First-principles data

Q: What does PBE+U give for NbCoF₇ in P2₁/m?
A: The ΔEf is -3.0 eV/atom.

Q: What does PET-MAD-S 1.6 (machine-learned potential) give for Ga₃In₃N₄As₂ in P3m1?
A: The ΔEf is -0.1 eV/atom.

Q: What does MACE-MPA-0 (machine-learned potential) give for PdNiGeSi in Pm?
A: The ΔEf is -0.4 eV/atom.

Task: estimate the PBEsol result for MoTaN₂ in P3̄m1.
Answer: ΔEf -0.9 eV/atom

Q: What does PET-MAD-S 1.6 (machine-learned potential) give for V₃Au₂S₆Te in P6̄2m?
A: The ΔEf is -0.8 eV/atom.

Task: estimate the r²SCAN result for PbSi₃C₂Ge₂ in Pmm2 (remark: doubtful: it includes the strain energy of another functional's geometry).
Answer: ΔEf 0.4 eV/atom

Q: What does PET-OMat-S (machine-learned potential) give for VSiCSn in P3m1?
A: The ΔEf is 0.7 eV/atom.

Q: What does PET-OMat-S (machine-learned potential) give for NbPt2Te6 in C2/m?
A: The ΔEf is -0.3 eV/atom.

Q: What does PBE give for SiGe7 in Pmm2?
A: The ΔEf is 0.0 eV/atom.

Task: estimate the revTPSS result for ZrHfO₄ in I4₁/a (remark: doubtful: it includes the strain energy of another functional's geometry).
Answer: ΔEf -3.5 eV/atom

Task: estimate the PET-OMAD-S (machine-learned potential) result for wurtzite BeTe.
Answer: ΔEf -0.3 eV/atom

Q: What does PET-OMAD-S (machine-learned potential) give for Al₂NP in P6̄m2 (remark: doubtful: it includes the strain energy of another functional's geometry)?
A: The ΔEf is 0.2 eV/atom.

Q: What does r2SCAN+rVV10 give for ZnSnSe₂ in P6̄m2?
A: The ΔEf is -0.4 eV/atom.

Task: estimate the PBEsol result for Al₂ScRuO₆ in R3.
Answer: ΔEf -2.5 eV/atom

Task: estimate the SevenNet-0 (machine-learned potential) result for C15 ZrFe2 in Fd-3m.
Answer: ΔEf -0.3 eV/atom
In experiments on ZrFe2 (Fd-3m), the formation enthalpy is -75 kJ/mol (298.15 K, value recommended from a review of earlier thermodynamic measurements).

Task: estimate the LDA result for PdAs₆H₁₂O₄ in C2/m (remark: doubtful: it includes the strain energy of another functional's geometry).
Answer: ΔEf -0.3 eV/atom

Q: What does PW91 give for Sn₈S₃Se₅ in C2/m?
A: The ΔEf is -0.5 eV/atom.

Q: What does PBEsol give for Ag3PTe4 in I-42m?
A: The ΔEf is 0.1 eV/atom.

Q: What does PBEsol give for 2H-ZnS (started as wurtzite)?
A: The ΔEf is -0.8 eV/atom.
As measured, ZnS (phase not stated) has a formation enthalpy of -206 kJ/mol (298 K).

Q: What does PBEsol give for Hf₅CN₄ in R3̄m?
A: The ΔEf is -1.8 eV/atom.

Task: estimate the PBE result for WGe₂SiO₈ in C2/m (remark: doubtful: it includes the strain energy of another functional's geometry).
Answer: ΔEf -1.8 eV/atom

Task: estimate the rSCAN result for L12 Au₃Cu (remark: doubtful: it includes the strain energy of another functional's geometry).
Answer: ΔEf 0.0 eV/atom
Measurements on Au3Cu (phase not stated) find a formation enthalpy of -16.1 kJ/mol (298 K).

Q: What does PET-OMAD-S (machine-learned potential) give for Cd7S5Se2 in I-4m2?
A: The ΔEf is -0.6 eV/atom.

Task: estimate the PBE result for AlAuCdO₄ in R3m.
Answer: ΔEf -1.2 eV/atom